Simulation summary

- C15 ZrMo2: DFT (PBEsol) density of states within about 0.2 eV of the Fermi level 0.546 states/eV per atom
- LiNbNCl (P-6m2): DFT (PBE) (remark: doubtful: the k-mesh, or the interpolation on it, may be too coarse) density of states within about 0.2 eV of the Fermi level 0.517 states/eV per atom
- Fe4Co3Ni (P4/mmm): DFT (PBE) density of states within about 0.2 eV of the Fermi level 0.968 states/eV per atom, spin polarisation near the Fermi level -70.12 %, largest spin moment on one atom 2.755 μB
- Cd2SSe (P4/mmm): optB88-vdW density of states within about 0.2 eV of the Fermi level 0.109 states/eV per atom
- Ti2P4Se (P-6m2): DFT (PBE) density of states within about 0.2 eV of the Fermi level 0.579 states/eV per atom
- TaVS5 (Pm): DFT (PBE) density of states within about 0.2 eV of the Fermi level 0.208 states/eV per atom
- stannite-type Cu2MnSnS4, biaxial ε_∥ = +2.25%, (001) plane: vdW-DF-cx density of states within about 0.2 eV of the Fermi level 0.145 states/eV per atom, spin polarisation near the Fermi level 17.17 %, largest spin moment on one atom 4.129 μB [experiment: Cu2MnSnS4 (I-42m): ordered moment 4.28 μB (for Mn, at 2 K, by neutron diffraction, on a single crystal)]
- TaAs (F-43m): PW91 density of states within about 0.2 eV of the Fermi level 1.229 states/eV per atom, mean Fermi velocity 2.774 10⁵ m/s